1. MgPt5 (Cmmm): EAM (force field) arithmetic mean of the Voigt and Reuss shear moduli 50.69 GPa, Young's modulus E in the Hill approximation 141.5 GPa, Voigt-Reuss-Hill Poisson ratio ν_VRH 0.396, longitudinal wave velocity of the polycrystalline aggregate 4.045 km/s, transverse acoustic velocity v_T in polycrystalline form 1.682 km/s, Debye temperature (elastic) 227.5 K
2. PtAgCu (I4mm): PET-OMAD-S (machine-learned potential) arithmetic mean of the Voigt and Reuss shear moduli 53.03 GPa, Young's modulus E in the Hill approximation 143.9 GPa, C11 267.3 GPa, C12 101.4 GPa, C13 149.0 GPa, C33 183.1 GPa
3. TaPd2 (I4/mmm): MACE-MPA-0 (machine-learned potential) arithmetic mean of the Voigt and Reuss shear moduli 69.42 GPa, Young's modulus E in the Hill approximation 188.2 GPa, C11 265.9 GPa, C12 240.1 GPa, C13 141.0 GPa, C33 372.2 GPa
4. MgAl2Se4 (P-42m): LDA arithmetic mean of the Voigt and Reuss shear moduli 20.42 GPa, Young's modulus E in the Hill approximation 53.15 GPa, C11 66.11 GPa, C12 49.36 GPa, C13 30.32 GPa
5. scheelite-type CaMoO4: PET-OMAD-S (machine-learned potential) arithmetic mean of the Voigt and Reuss shear moduli 35.21 GPa, Young's modulus E in the Hill approximation 92.27 GPa, C11 140.8 GPa, C12 66.29 GPa, C13 49.07 GPa, C33 124.1 GPa [lab value: shear modulus 40 GPa, Young's modulus 103 GPa, C11 144.7 GPa (tetragonal, single crystal, 298 K), C12 66.4 GPa (tetragonal, single crystal, 298 K), C13 46.6 GPa (tetragonal, single crystal, 298 K), C33 126 GPa (single crystal, 293 K)]
6. TaNb2Cr2Mo (Cmmm): MACE-MPA-0 (machine-learned potential) arithmetic mean of the Voigt and Reuss shear moduli 80.95 GPa, Young's modulus E in the Hill approximation 218.3 GPa, Voigt-Reuss-Hill Poisson ratio ν_VRH 0.348, longitudinal wave velocity of the polycrystalline aggregate 5.877 km/s, transverse acoustic velocity v_T in polycrystalline form 2.836 km/s, Debye temperature (elastic) 379.9 K
7. BaMg2PtAu (I4mm): MACE-MPA-0 (machine-learned potential) arithmetic mean of the Voigt and Reuss shear moduli 20.77 GPa, Young's modulus E in the Hill approximation 54.30 GPa, C11 70.78 GPa, C12 33.79 GPa, C13 37.62 GPa, C33 63.52 GPa
8. Sr2ZnO3 (Immm): rigid-ion Morse (force field) arithmetic mean of the Voigt and Reuss shear moduli 43.72 GPa, Young's modulus E in the Hill approximation 112.2 GPa, Voigt-Reuss-Hill Poisson ratio ν_VRH 0.283, longitudinal wave velocity of the polycrystalline aggregate 5.205 km/s, transverse acoustic velocity v_T in polycrystalline form 2.863 km/s, Debye temperature (elastic) 385.5 K
9. CaHgF4 (P4/nmm), (2+2) SL: PET-MAD-S 1.6 (machine-learned potential) arithmetic mean of the Voigt and Reuss shear moduli 30.49 GPa, Young's modulus E in the Hill approximation 82.43 GPa, Voigt-Reuss-Hill Poisson ratio ν_VRH 0.352, longitudinal wave velocity of the polycrystalline aggregate 4.594 km/s, transverse acoustic velocity v_T in polycrystalline form 2.198 km/s, Debye temperature (elastic) 306.2 K
10. GaAl2PAs2 (P3m1): PET-OMAD-S (machine-learned potential) arithmetic mean of the Voigt and Reuss shear moduli 38.28 GPa, Young's modulus E in the Hill approximation 97.35 GPa, C11 130.7 GPa, C12 45.94 GPa, C13 37.08 GPa, C33 137.8 GPa
11. CaFeMnP2 (I-4m2): MACE-MPA-0 (machine-learned potential) (remark: doubtful: it relaxed to a cell whose proportions differ from the given one's by over 8%) arithmetic mean of the Voigt and Reuss shear moduli 73.96 GPa, Young's modulus E in the Hill approximation 176.7 GPa, C11 208.8 GPa, C12 53.90 GPa, C13 59.97 GPa, C33 124.5 GPa
12. Al2Co3RhNi2 (Fmmm): PET-OMat-S (machine-learned potential) arithmetic mean of the Voigt and Reuss shear moduli 48.43 GPa, Young's modulus E in the Hill approximation 132.3 GPa, highest zone-center phonon frequency of the computed cell 354.7 1/cm, Voigt-Reuss-Hill Poisson ratio ν_VRH 0.366, longitudinal wave velocity of the polycrystalline aggregate 5.396 km/s, transverse acoustic velocity v_T in polycrystalline form 2.481 km/s
13. Y2InAl (Amm2): PET-OMAD-S (machine-learned potential) arithmetic mean of the Voigt and Reuss shear moduli 26.14 GPa, Young's modulus E in the Hill approximation 68.03 GPa, Voigt-Reuss-Hill Poisson ratio ν_VRH 0.301, longitudinal wave velocity of the polycrystalline aggregate 4.230 km/s, transverse acoustic velocity v_T in polycrystalline form 2.255 km/s, Debye temperature (elastic) 253.8 K
14. Al6PAs5 (C222): GFN1-xTB (tight binding) arithmetic mean of the Voigt and Reuss shear moduli 29.28 GPa, Young's modulus E in the Hill approximation 76.77 GPa, Voigt-Reuss-Hill Poisson ratio ν_VRH 0.311, Vickers hardness predicted by an empirical model 4.421 GPa, longitudinal wave velocity of the polycrystalline aggregate 5.419 km/s, transverse acoustic velocity v_T in polycrystalline form 2.838 km/s
15. scheelite CaWO4: GGA-PBEsol arithmetic mean of the Voigt and Reuss shear moduli 28.72 GPa, Young's modulus E in the Hill approximation 77.12 GPa, C11 142.8 GPa, C12 70.63 GPa, C13 45.93 GPa, C33 128.7 GPa [lab value: shear modulus 37.4 GPa (scheelite, single crystal, 298 K, isotropic average), Young's modulus 96 GPa, C11 150.6 GPa (4.2 K, ultrasound velocities), C12 62.6 GPa (tetragonal, single crystal, 298 K), C13 41 GPa (scheelite, single crystal, 298 K), C33 125 GPa (scheelite, single crystal, 298 K)]
16. V4Mo3 (R-3m): MACE-MPA-0 (machine-learned potential) arithmetic mean of the Voigt and Reuss shear moduli 65.59 GPa, Young's modulus E in the Hill approximation 181.3 GPa, C11 329.8 GPa, C12 197.7 GPa, C13 229.5 GPa, C33 336.4 GPa
17. LiBaInSb2 (I-4m2): GGA-PBEsol arithmetic mean of the Voigt and Reuss shear moduli 16.88 GPa, Young's modulus E in the Hill approximation 44.04 GPa, C11 73.57 GPa, C12 13.39 GPa, C13 26.63 GPa, C33 57.77 GPa
18. Mg2HgGe (Fm-3m): r²SCAN arithmetic mean of the Voigt and Reuss shear moduli 21.24 GPa, Young's modulus E in the Hill approximation 57.05 GPa, C11 92.27 GPa, C12 44.89 GPa, C44 19.74 GPa, Voigt-Reuss-Hill Poisson ratio ν_VRH 0.343
19. TaCoGe (P4/nmm): MACE-MPA-0 (machine-learned potential) arithmetic mean of the Voigt and Reuss shear moduli 62.47 GPa, Young's modulus E in the Hill approximation 169.4 GPa, C11 245.3 GPa, C12 140.1 GPa, C13 166.9 GPa, C33 388.2 GPa
20. K4SSe (C2/m): r²SCAN+rVV10 arithmetic mean of the Voigt and Reuss shear moduli 8.37 GPa, Young's modulus E in the Hill approximation 22.37 GPa, Voigt-Reuss-Hill Poisson ratio ν_VRH 0.337, longitudinal wave velocity of the polycrystalline aggregate 3.667 km/s, transverse acoustic velocity v_T in polycrystalline form 1.820 km/s
21. CsRb2YI6 (R3): PET-MAD-S 1.6+D3(BJ) (machine-learned potential) arithmetic mean of the Voigt and Reuss shear moduli 2.53 GPa, Young's modulus E in the Hill approximation 7.02 GPa, C11 16.54 GPa, C12 11.31 GPa, C13 8.38 GPa, C33 9.77 GPa
22. WCoGe (P6_3mc): SevenNet-l3i5 (machine-learned potential) arithmetic mean of the Voigt and Reuss shear moduli 54.35 GPa, Young's modulus E in the Hill approximation 149.4 GPa, C11 320.0 GPa, C12 197.4 GPa, C13 144.6 GPa, C33 226.0 GPa
23. W2HfMoS8 (P3m1): rVV10 arithmetic mean of the Voigt and Reuss shear moduli 29.42 GPa, Young's modulus E in the Hill approximation 74.87 GPa, C11 187.2 GPa, C12 61.22 GPa, C13 11.26 GPa, C33 55.83 GPa
24. HgMgZnS3 (Cm): MACE-MPA-0 (machine-learned potential) arithmetic mean of the Voigt and Reuss shear moduli 20.02 GPa, Young's modulus E in the Hill approximation 53.78 GPa, highest zone-center phonon frequency of the computed cell 322.0 1/cm, excess enthalpy over a mechanical mixture of R3m HgZn2S3 and R3m HgMg2S3 4.631 meV/atom, Voigt-Reuss-Hill Poisson ratio ν_VRH 0.343, longitudinal wave velocity of the polycrystalline aggregate 4.283 km/s
25. BaCdSn (Imm2): PET-OMat-S (machine-learned potential) arithmetic mean of the Voigt and Reuss shear moduli 17.82 GPa, Young's modulus E in the Hill approximation 44.33 GPa, Voigt-Reuss-Hill Poisson ratio ν_VRH 0.244, longitudinal wave velocity of the polycrystalline aggregate 2.923 km/s, transverse acoustic velocity v_T in polycrystalline form 1.702 km/s, Debye temperature (elastic) 175.0 K
26. WTi2VC4 (R3m): MACE-MPA-0 (machine-learned potential) arithmetic mean of the Voigt and Reuss shear moduli 192.4 GPa, Young's modulus E in the Hill approximation 480.1 GPa, C11 571.7 GPa, C12 188.0 GPa, C13 209.4 GPa, C33 497.3 GPa
27. RuPt (P4/mmm): PET-OMAD-S (machine-learned potential) arithmetic mean of the Voigt and Reuss shear moduli 162.6 GPa, Young's modulus E in the Hill approximation 413.4 GPa, highest zone-center phonon frequency of the computed cell 206.5 1/cm, enthalpy of mixing ΔH_mix with respect to pure Fm-3m platinum and Fm-3m ruthenium 23.59 meV/atom, Voigt-Reuss-Hill Poisson ratio ν_VRH 0.271, longitudinal wave velocity of the polycrystalline aggregate 5.454 km/s
28. FrK3Br4 (Cmmm): PET-MAD-S 1.6 (machine-learned potential) arithmetic mean of the Voigt and Reuss shear moduli 7.31 GPa, Young's modulus E in the Hill approximation 18.35 GPa, Voigt-Reuss-Hill Poisson ratio ν_VRH 0.255, longitudinal wave velocity of the polycrystalline aggregate 2.565 km/s, transverse acoustic velocity v_T in polycrystalline form 1.472 km/s, Debye temperature (elastic) 141.7 K
29. Sr6Mg3Zn2Cu (Cmmm): PET-MAD-S 1.6 (machine-learned potential) arithmetic mean of the Voigt and Reuss shear moduli 13.02 GPa, Young's modulus E in the Hill approximation 33.15 GPa, highest zone-center phonon frequency of the computed cell 165.2 1/cm, excess enthalpy over a mechanical mixture of P4/mmm Sr2MgZn and P4/mmm Sr2MgCu 1.396 meV/atom, Voigt-Reuss-Hill Poisson ratio ν_VRH 0.273, longitudinal wave velocity of the polycrystalline aggregate 3.510 km/s
30. KAlSe2O8 (C2/m): SevenNet-0 (machine-learned potential) arithmetic mean of the Voigt and Reuss shear moduli 21.41 GPa, Young's modulus E in the Hill approximation 52.89 GPa, Voigt-Reuss-Hill Poisson ratio ν_VRH 0.235, longitudinal wave velocity of the polycrystalline aggregate 4.391 km/s, transverse acoustic velocity v_T in polycrystalline form 2.583 km/s, Debye temperature (elastic) 344.2 K
31. Fe3GaSi2 (P6/mmm): MACE-MPA-0 (machine-learned potential) arithmetic mean of the Voigt and Reuss shear moduli 78.03 GPa, Young's modulus E in the Hill approximation 196.6 GPa, C11 260.1 GPa, C12 108.2 GPa, C13 72.85 GPa, C33 212.2 GPa
32. Ca2PdCuN2 (Pmmm): PET-OMat-S (machine-learned potential) arithmetic mean of the Voigt and Reuss shear moduli 45.10 GPa, Young's modulus E in the Hill approximation 116.7 GPa, Voigt-Reuss-Hill Poisson ratio ν_VRH 0.293, longitudinal wave velocity of the polycrystalline aggregate 5.700 km/s, transverse acoustic velocity v_T in polycrystalline form 3.082 km/s, Debye temperature (elastic) 404.6 K